Calculations on EuNdCuS3 (space group Pnma) with PBE+U yield an average volume per atom of 21.8 Å³/atom.
Calculations on zinc-blende InP with r2SCAN+D4 yield an average volume per atom of 25.5 Å³/atom. In experiments on InP (F-43m), the volume is 25.41 Å³/atom (diffraction).
Calculations on Ni2AlAs (space group Pmc21) (-3% biaxial strain in the (010) plane) with AM05 yield a density of states N(E) averaged over approximately EF ± 0.2 eV of 0.362 states/eV per atom, a strain energy per atom of 13.30 meV/atom and a ⟨σ∥⟩ (tension positive) of -5.820 GPa.
Calculations on Cd2SeTe (space group C2/m) with rev-vdW-DF2 yield a theoretical density of 6.440 g/cm^3, an average nearest-neighbour interatomic distance of 2.834 Å, an a-axis length of 13.60 Å, a cell length b of 4.013 Å, a c-axis lattice parameter of 8.158 Å and an angle between the a and c axes of the conventional cell of 91.80 °.
With SevenNet-l3i5+D3(BJ) (machine-learned potential), we obtain for HfZr2Se6 (space group C2/m) a modulus of rigidity (Hill average) of 21.01 GPa, an isotropic Young's modulus in the Voigt–Reuss–Hill (VRH) scheme of 53.20 GPa and a ν_VRH of 0.266.
Calculations on AgInSTe (space group R3m) with SevenNet-l3i5 (machine-learned potential) yield an E_form of -0.25 eV per atom.
Calculations on WCoAl2 (space group P4/mmm) with PBEsol (remark: without LO-TO splitting) yield a top zone-centre optical mode of 377 cm^-1.
Calculations on PbV2SnO6 (space group Fm-3m) with AM05 yield a theoretical band gap Eg of 0.00 eV.
Calculations on Lu2YAl3O9 (space group Cmmm) with SevenNet-l3i5 (machine-learned potential) (remark: without LO-TO splitting) yield a top zone-centre optical mode of 830 cm^-1.
With GW (G0W0 from PBEsol), we obtain for Ba2LaSbO6 (space group R-3) a theoretical band gap Eg of 5.94 eV.
With PBE, we obtain for GePb3 (space group P-4m2) a density of states N(E) averaged over approximately EF ± 0.2 eV of 0.319 states/eV per atom, an average Fermi velocity of 6.034 10⁵ m/s, a modulus of rigidity (Hill average) of 9.58 GPa, an isotropic Young's modulus in the Voigt–Reuss–Hill (VRH) scheme of 26.01 GPa, a c11 of 43.74 GPa and a c12 of 20.76 GPa.
With SevenNet-0 (machine-learned potential), we obtain for MnFe2CoNi8 (space group C2/m) (-1% uniaxial strain along [100]) an average volume per atom of 11.1 Å³/atom.